First-principles data

Crystal  Symmetry  System  Functional  Remark  Result  observed
VHf2CN2  Imm2  on the lattice of Hf2TiCN2  WC  -  electronic DOS in a window of about ±0.2 eV centered on the Fermi energy 0.492 states/eV per atom  -
SrMgAu2Sn2  P-3m1  on the lattice of SrMgAu2Ga2  GGA-PBEsol  -  electronic DOS in a window of about ±0.2 eV centered on the Fermi energy 0.355 states/eV per atom  -
Zr2WN3  P-3m1  -  rev-vdW-DF2  -  electronic DOS in a window of about ±0.2 eV centered on the Fermi energy 0.449 states/eV per atom  -
NbNi2Si2  I4/mmm  -  r²SCAN  -  electronic DOS in a window of about ±0.2 eV centered on the Fermi energy 0.544 states/eV per atom; direction-averaged Drude plasma frequency 3.641 eV; basal-plane Drude plasma energy ħω_p 3.304 eV; intraband plasma energy for polarisation parallel to the c axis 4.234 eV; directionally averaged resistivity–mean free path product 14.57 10⁻¹⁶ Ω m²; (ρλ)_ab 16.25 10⁻¹⁶ Ω m²  -
InAg5Sr  I-4m2  -  AM05  -  electronic DOS in a window of about ±0.2 eV centered on the Fermi energy 0.366 states/eV per atom  -
AlCu2Ti  Fm-3m  -1.6% biaxial strain in the (001) plane  GGA-PBEsol  -  electronic DOS in a window of about ±0.2 eV centered on the Fermi energy 0.417 states/eV per atom; avg. Fermi velocity vF 4.944 10⁵ m/s; E_strained − E_unstrained 2.193 meV per atom; average in-plane normal stress (+ tensile, − compressive) -1.987 GPa  -
Al3InN3Sb  Pm  -  GGA-PBEsol  -  electronic DOS in a window of about ±0.2 eV centered on the Fermi energy 0.165 states/eV per atom  -
NaMoCl6  R-3  -  vdW-DF  -  electronic DOS in a window of about ±0.2 eV centered on the Fermi energy 0.703 states/eV per atom; electron spin polarization in an energy window around EF 99.94 %; maximum local spin moment 0.913 Bohr magnetons  -
WTa4  R-3m  -  optB88-vdW  -  electronic DOS in a window of about ±0.2 eV centered on the Fermi energy 1.088 states/eV per atom  -
SnNiP  F-43m  -  HSEsol  -  electronic DOS in a window of about ±0.2 eV centered on the Fermi energy 0.461 states/eV per atom; avg. Fermi velocity vF 7.070 10⁵ m/s  -
W  P6/mmm  -  r²SCAN+SOC  -  electronic DOS in a window of about ±0.2 eV centered on the Fermi energy 1.142 states/eV per atom; avg. Fermi velocity vF 3.067 10⁵ m/s  -
tetradymite-type Hf2PTe2  R-3m  -  r²SCAN+D3(BJ)  -  electronic DOS in a window of about ±0.2 eV centered on the Fermi energy 0.307 states/eV per atom  -
GaHg3Sr  I4mm  -1.5% uniaxial strain along [100]  HSEsol  -  electronic DOS in a window of about ±0.2 eV centered on the Fermi energy 0.353 states/eV per atom; E_strained − E_unstrained 1.141 meV per atom; uniaxial stress (+ tensile, − compressive) -0.916 GPa  -
Ag5MgSr  I-4m2  +1.5% uniaxial strain along [001], other dimensions held  r²SCAN  -  electronic DOS in a window of about ±0.2 eV centered on the Fermi energy 0.370 states/eV per atom; E_strained − E_unstrained 1.548 meV per atom; uniaxial stress (+ tensile, − compressive) 1.572 GPa  -
ZnMo4SiC2  P-6m2  -  r²SCAN  doubtful: the average over energy may be far from the value at the Fermi level itself, and can even change the other way  electronic DOS in a window of about ±0.2 eV centered on the Fermi energy 0.454 states/eV per atom  -
GaFe2Ti  Fm-3m  -  r²SCAN+SOC  doubtful  electronic DOS in a window of about ±0.2 eV centered on the Fermi energy 1.140 states/eV per atom; maximum local spin moment 2.521 Bohr magnetons; largest single-atom μ_orb (magnitude) 0.084 Bohr magnetons  -
Cu2ZrP2  P-3m1  on the lattice of Cu2ZrAs2  r²SCAN  -  electronic DOS in a window of about ±0.2 eV centered on the Fermi energy 0.128 states/eV per atom  -
AuBaSi3  I4mm  -  AM05  -  electronic DOS in a window of about ±0.2 eV centered on the Fermi energy 0.244 states/eV per atom  -
ScZrW4  F-43m  -2.25% biaxial strain in the (111) plane, other dimensions held  HSE  -  electronic DOS in a window of about ±0.2 eV centered on the Fermi energy 0.517 states/eV per atom; E_strained − E_unstrained 29.90 meV per atom; average in-plane normal stress (+ tensile, − compressive) -12.39 GPa  -
Ga5FeLa  P4/mmm  on the lattice of ScFeGa5  GGA-PBEsol  -  electronic DOS in a window of about ±0.2 eV centered on the Fermi energy 0.439 states/eV per atom  -
Nb2WB6  R-3m  -  GGA-PBEsol  -  electronic DOS in a window of about ±0.2 eV centered on the Fermi energy 0.407 states/eV per atom  -
Pd5SnAs  P4/mmm  -  MS-PBEl  -  electronic DOS in a window of about ±0.2 eV centered on the Fermi energy 0.450 states/eV per atom  -
AgPd3Ca2  R-3m  -  r²SCAN  -  electronic DOS in a window of about ±0.2 eV centered on the Fermi energy 0.380 states/eV per atom; direction-averaged Drude plasma frequency 4.462 eV; basal-plane Drude plasma energy ħω_p 4.341 eV; intraband plasma energy for polarisation parallel to the c axis 4.694 eV; directionally averaged resistivity–mean free path product 16.56 10⁻¹⁶ Ω m²; (ρλ)_ab 17.38 10⁻¹⁶ Ω m²  -
L10 CoPt  P4/mmm  -1.2% uniaxial strain along [110]  r²SCAN  -  electronic DOS in a window of about ±0.2 eV centered on the Fermi energy 0.753 states/eV per atom; avg. Fermi velocity vF 4.625 10⁵ m/s; electron spin polarization in an energy window around EF -61.05 %; maximum local spin moment 2.166 Bohr magnetons; E_strained − E_unstrained 0.921 meV per atom; uniaxial stress (+ tensile, − compressive) -1.597 GPa  CoPt (P4/mmm): ordered moment = 1.7 μB (for Co, on a powder)
Ge7C  Amm2  +1.6% biaxial strain in the (001) plane, other dimensions held  SOGGA  -  electronic DOS in a window of about ±0.2 eV centered on the Fermi energy 0.146 states/eV per atom; E_strained − E_unstrained 5.368 meV per atom; average in-plane normal stress (+ tensile, − compressive) 2.753 GPa  -
PtMnTaTi  F-43m  -  HSE  -  electronic DOS in a window of about ±0.2 eV centered on the Fermi energy 0.876 states/eV per atom; avg. Fermi velocity vF 3.594 10⁵ m/s  -
Zn2RhSc3  P4/mmm  on the lattice of Y3RhZn2  HSE  -  electronic DOS in a window of about ±0.2 eV centered on the Fermi energy 0.573 states/eV per atom  -
AlZnMg  P-62m  -  DFT-LDA  -  electronic DOS in a window of about ±0.2 eV centered on the Fermi energy 0.345 states/eV per atom  -
Ti2RuZn  P4/mmm  +2% uniaxial strain along [001]  r²SCAN  -  electronic DOS in a window of about ±0.2 eV centered on the Fermi energy 0.407 states/eV per atom; avg. Fermi velocity vF 3.214 10⁵ m/s; E_strained − E_unstrained 2.406 meV per atom; uniaxial stress (+ tensile, − compressive) 2.469 GPa  -
CaAu5  P6/mmm  -  WC  -  electronic DOS in a window of about ±0.2 eV centered on the Fermi energy 0.314 states/eV per atom  -
Ga4PtIr3  P4/mmm  -  r²SCAN+SOC  -  electronic DOS in a window of about ±0.2 eV centered on the Fermi energy 0.214 states/eV per atom  -
Ga2NiRh3  P-3m1  +1.5% shear strain between [0001] and [11-20]  r²SCAN  -  electronic DOS in a window of about ±0.2 eV centered on the Fermi energy 0.496 states/eV per atom; maximum local spin moment 1.042 Bohr magnetons; E_strained − E_unstrained 0.813 meV per atom; shear stress 1.273 GPa  -